Calculated properties

r²SCAN+rVV10 predicts that ScNi [Pm-3m] has a formation energy per atom of -0.46 eV atom⁻¹. Experimentally, it has a formation enthalpy of -89.4 kJ/mol (powder, direct synthesis calorimetry).